Calculated properties

Ga2InAs3 in P3m1; PBEsol (remark: doubtful); elastic stiffness c44 30.82 GPa; Poisson's ratio νH in the Hill approximation 0.284; HV (empirical estimate) 4.785 GPa; longitudinal acoustic velocity (polycrystalline average) 4.411 km s⁻¹; isotropic aggregate VS 2.422 km s⁻¹; elastic Debye temperature θD 276.6 K
TiSi3O8 in C2/m; LDA; direction-averaged hole mass mh (harmonic mean) 1.534 mₑ
Sn2NiCu4Ag in R3m; PBEsol; a 4.325 angstrom; cell parameter along the c axis 21.31 angstrom; crystallographic density Dx 9.498 g cm⁻³; average distance from each atom to its closest neighbor 2.571 angstrom
AlRbO2 in Fd-3m, +1.6% biaxial strain parallel to (111); PBE; calculated band-gap energy 3.21 eV
Mo in Fm-3m; PBEsol; near-Fermi-level density of states (DOS, window half-width ≈ 0.2 eV) 1.298 states/eV per atom; Fermi-surface average of vF 5.376 10⁵ m/s
BiMg14LiO16 in P4/mmm, +1% biaxial strain parallel to (001); PBEsol; a 8.669 angstrom; cell parameter along the c axis 4.289 angstrom; crystallographic density Dx 4.184 g cm⁻³; average distance from each atom to its closest neighbor 2.068 angstrom; shortest Li–neighbor distance in the first coordination shell 2.144 angstrom; d_max from Li to its first coordination shell 2.222 angstrom
InAuNI in R3m; r2SCAN+D3(BJ); E_f 0.36 eV per atom
infinite-layer CuCaO2; PBE; E_f -1.74 eV per atom
Nb in Im-3m; MEAM (force field); Hill shear modulus 31.96 GPa; E_VRH 90.32 GPa; elastic stiffness c11 243.1 GPa; elastic stiffness c12 138.1 GPa; elastic stiffness c44 22.66 GPa [measured: shear modulus 37.27 GPa (bcc), Young's modulus 104.9 GPa (bcc), C11 247 GPa (bcc), C12 134.5 GPa (bcc, single crystal, 300 K, adiabatic), C44 28.2 GPa (single crystal)]
Ni7Pd2Fe2Mn in P4mm, +1% biaxial strain parallel to (001); PBEsol; calculated band-gap energy 0.00 eV
ordered Hg0.5Zn0.5S in P3m1; PET-OMat-S (machine-learned potential); E_f -0.43 eV per atom
SnNa4O4 in P-1; PBE0@PBE; calculated band-gap energy 4.39 eV
Ni3Lu2Si5 in Ibam; PBE; calculated gap between occupied and unoccupied bands at the sampled k-points (may overestimate the band gap, reported as 0 below 0.1 eV) 0.00 eV
CrHf in P-6m2; MACE-MPA-0 (machine-learned potential); E_f 0.42 eV per atom
Co3VGeSi3 in R3; MACE-MPA-0 (machine-learned potential); Hill shear modulus 90.30 GPa; E_VRH 234.5 GPa; elastic stiffness c11 316.1 GPa; elastic stiffness c12 136.5 GPa; elastic stiffness c13 133.0 GPa; elastic stiffness c33 310.8 GPa
ordered CdS0.5Se0.5 in Pm; PET-MAD-S 1.6 (machine-learned potential); volume 27.0 Å^3/atom
PtS2, 2D sheet; r2SCAN; lowest zone-center optical phonon frequency (negative if imaginary) 299.4 cm⁻¹
ordered SnS0.5Se0.5 in R-3m, -1.5% biaxial strain parallel to (11-20); PBEsol; cell parameter along the c axis 19.93 angstrom; crystallographic density Dx 5.893 g cm⁻³; average distance from each atom to its closest neighbor 2.858 angstrom; shortest S–neighbor distance in the first coordination shell 2.835 angstrom; d_max from S to its first coordination shell 2.881 angstrom; strain perpendicular to the (11-20) plane 1.252 %
AlB7As8 in Pmm2; r2SCAN+D3(BJ); crystallographic density Dx 3.764 g cm⁻³; average distance from each atom to its closest neighbor 1.975 angstrom; a 3.437 angstrom; cell length b 14.94 angstrom; cell parameter along the c axis 6.032 angstrom; average distance from the As site to the atoms in its nearest-neighbour shell 1.979 angstrom
2H-AlN, strained +1.5% in shear between [0001] and [1-100]; MEAM (force field); energy relative to the unstrained structure 0.506 meV/atom; shearing stress (τ) 1.036 GPa
Ge2PbC3, sheet; r2SCAN; near-Fermi-level density of states (DOS, window half-width ≈ 0.2 eV) 0.158 states/eV per atom
T-TaYO4; HSE06; calculated smallest valence-to-conduction band gap at the same k-point 6.258 eV [measured: TaYO4 (C2/c): optical gap 5.0 eV (single crystal, absorption edge from Tauc plots of polarized transmittance)]
SrZrO3 in Imma; HSE06@PBE; calculated band-gap energy 5.52 eV
AlInAsSb in P3m1; PBE; E_f -0.18 eV per atom
NaCl-type BAs; PW91; near-Fermi-level density of states (DOS, window half-width ≈ 0.2 eV) 0.397 states/eV per atom; Fermi-surface average of vF 12.16 10⁵ m/s
zinc-blende GaSb in F-43m, on the lattice of GaBi; r2SCAN+D4; bulk modulus 32 GPa [measured: unstrained GaSb (F-43m): bulk modulus 56 GPa (polycrystal, 298 K)]
Ta2CN in P-6m2; BLYP; near-Fermi-level density of states (DOS, window half-width ≈ 0.2 eV) 0.538 states/eV per atom; Fermi-surface average of vF 3.778 10⁵ m/s
Mo3WS4Se4 in P3m1, uniaxially strained by -3% along [11-20]; PBE+D3(BJ); calculated smallest valence-to-conduction band gap at the same k-point 1.167 eV
MoCo in Pm-3m; revTPSS; total magnetic moment per atom 1.08 μB/atom
Nb2AuCuSi4 in P-4m2; PET-MAD-S 1.6 (machine-learned potential); bulk modulus 146 GPa
VOF3 in Pnc2, -1.5% biaxial strain parallel to (100); PBE+D3(BJ); volume 13.4 Å^3/atom [measured: unstrained VOF3 (P21/c): volume 13.02 Å³/atom (183 K, diffraction)]
NbTiN2 in P2/m; PBEsol (remark: doubtful: it includes the strain energy of another functional's geometry); E_f -1.79 eV per atom